We ran GGA-PBEsol on Rb6OBr4 (space group R-3c, rhombohedral) and found that its calculated electronic band gap is 1.66 eV.
We ran GGA-PBEsol on wurtzite AlN (space group P63mc) (+2.4% uniaxial strain along [11-20], other dimensions held) and found that its calculated electronic band gap is 3.84 eV. In experiments on unstrained AlN (P63mc), the band gap is 6.0 eV (direct).
We ran revTPSS on AsTe (space group Fm-3m, cubic) (+1% (001) biaxial strain) and found that its calculated electronic band gap is 0.00 eV.
When chalcopyrite ZnSiAs2 (space group I-42d, tetragonal) is calculated with PBE+D3(BJ), the calculated electronic band gap is 1.13 eV. When ZnSiAs2 (I-42d) is measured, the band gap is 1.7 eV (chalcopyrite, 298 K).
We ran r²SCAN on Hf2TiVO8 (space group Pm) and found that its calculated electronic band gap is 0.81 eV.
When wurtzite InAs is calculated with PBE0, the calculated electronic band gap is 0.85 eV. Measurements on InAs (wurtzite, P63mc) find a band gap of 0.48 eV (nanostructure, 10 K, polarized photocurrent spectroscopy).
When RuRh (space group C2, monoclinic) (at a pressure of 4 GPa) is calculated with LAK, the calculated electronic band gap is 0.00 eV.
When Fe2Sb (space group P4/nmm, tetragonal) is calculated with WC, the calculated electronic band gap is 0.00 eV.
We ran GGA-PBE on CsBrF (space group I4/mmm, tetragonal) and found that its calculated electronic band gap is 2.40 eV.
We ran HSE06@PBE on KYHf2O6 (space group Amm2) and found that its calculated electronic band gap is 5.82 eV.
We ran GGA-PBE on TiWSn4 (space group Fdd2) (+4.5% biaxial strain in the (001) plane) and found that its calculated electronic band gap is 0.00 eV.
When Bi2RuAlO6 (space group I4/m, tetragonal) is calculated with HSE03, the calculated electronic band gap is 0.00 eV.
We ran LDA on Cd2ZnS3 (space group P3m1, trigonal) and found that its calculated electronic band gap is 0.87 eV.
When 2H-GaP is calculated with GGA-PBE, the calculated electronic band gap is 1.43 eV. When GaP (wurtzite, P63mc) is measured, the band gap is 2.13 eV (nanostructure, 4 K).
We ran BLYP+D3 on alpha-quartz-type BPO4 (+3% biaxial strain parallel to (0001), zero out-of-plane strain) and found that its calculated electronic band gap is 7.10 eV.
When Pb2ZrHfO6 (space group P4/mmm) (on the lattice of Pb2ZrTiO6) is calculated with GGA-PBE, the calculated electronic band gap is 2.40 eV.
When Sn2GeSiO8 (space group C2, monoclinic) is calculated with HSE06@PBE, the calculated electronic band gap is 4.42 eV.
We ran GGA-PBEsol on ordered Hf0.5Zr0.5O2 (space group Pc, monoclinic) (-4.5% biaxial strain parallel to (001), zero out-of-plane strain) and found that its calculated electronic band gap is 4.05 eV.
When SrAl2ZrO6 (space group R32, rhombohedral) is calculated with PW91, the calculated electronic band gap is 3.58 eV.
We ran rev-vdW-DF2 on HfSSe (space group P3m1, trigonal) and found that its calculated electronic band gap is 0.67 eV.
When AlB2-type YB2 (space group P6/mmm, hexagonal) (ε_[11-20] = -2%, uniaxial) is calculated with LDA, the calculated electronic band gap is 0.00 eV. Experimentally, unstrained YB2 (P6/mmm) has a band gap of 0 eV (metallic, no gap).
When CuPt-ordered In0.5Al0.5P (at a pressure of 0.5 GPa) is calculated with GW (G0W0@PBEsol), the calculated electronic band gap is 1.95 eV. Experimentally, In0.5Al0.5P (zincblende random alloy, F-43m) has a smallest direct gap of 2.6 eV (film, low-temperature optical absorption).
We ran rev-vdW-DF2 on Ru2TiAl3 (space group Pmmm, orthorhombic) (using the Ru2CoAl3 cell parameters) and found that its calculated electronic band gap is 0.00 eV.
We ran PBE+D3(BJ) on GaB4P5 (space group Cm, monoclinic) (+2.4% (001) biaxial strain) and found that its calculated electronic band gap is 0.60 eV.